Calculated properties

Formula  System  Method  Cell length a [Å]  Unit-cell edge length b [Å]  Cell length c [Å]  Crystal density [g/cm3]  Average nearest-neighbor distance ⟨dNN⟩ [Å]  Smallest first-neighbour distance of titanium [Å]  experiment
B27 TiSi  +3% uniaxial strain along [010]  GGA-PBE  6.449  3.758  4.992  4.171  2.506  2.571  TiSi (Pnma): a = 6.55, b = 3.64, c = 4.99 Å (published cell of synthetic TiSi, on the paper's own axes); unstrained TiSi (orthorhombic, Pnma): density 4.34 g/cm³ (printed as specific gravity)